DFT results

According to r2SCAN meta-GGA, KAgSe [P63/mmc] has a mean atomic volume of 27.3 A^3/atom. Experimentally, KAgSe (P4/nmm) has a volume of 25.84 Å³/atom (diffraction). According to r²SCAN+rVV10, RbZr4Cl5 [P2/c] has a mean atomic volume of 25.0 A^3/atom. According to HSE06 hybrid DFT, Mg7Zn3Ni5O15 [P1] has a mean atomic volume of 9.3 A^3/atom. At the r2SCAN meta-GGA level, lanthanum(III) molybdate [C2/c] shows a mean atomic volume of 15.2 A^3/atom. In the lab, La2Mo3O12 (C2/c) shows a volume of 15.21 Å³/atom (diffraction). According to DFT (PBEsol), LaY3Hf2Ta2N10 [Pm] has a mean atomic volume of 12.9 A^3/atom. According to r²SCAN+rVV10, MgHgGa3As3Se2 [Cm] has a mean atomic volume of 24.3 A^3/atom. At the r²SCAN+U+rVV10 level, PbNi2Re2TeO14 [P3] shows a mean atomic volume of 13.7 A^3/atom. According to r2SCAN meta-GGA, Sr2CuRuO6 [P4/mbm] has a mean atomic volume of 11.8 A^3/atom. According to r²SCAN+rVV10, RbKTi4W10Bi2 [P4/nmm] has a mean atomic volume of 21.0 A^3/atom. At the r²SCAN+U+rVV10 level, Cu2B2O5 [C2/m] shows a mean atomic volume of 9.8 A^3/atom. According to DFT-LDA, LaAg5 [P6/mmm] has a mean atomic volume of 19.7 A^3/atom. At the r²SCANh level, La9Ta2PoO21 [P1] shows a mean atomic volume of 15.3 A^3/atom. According to DFT (PBEsol), HfZn [Cmcm] has a mean atomic volume of 17.7 A^3/atom. According to r²SCAN+rVV10, KBa8Cu8P8 [P-3m1] has a mean atomic volume of 24.6 A^3/atom. According to HSE06 hybrid DFT, BaAs2N4 [I422] has a mean atomic volume of 17.1 A^3/atom. According to r2SCAN meta-GGA, hafnium(IV) nitride [Pnma] has a mean atomic volume of 11.7 A^3/atom. In experiments on Hf3N4 (I-43d), the volume is 10.75 Å³/atom (diffraction).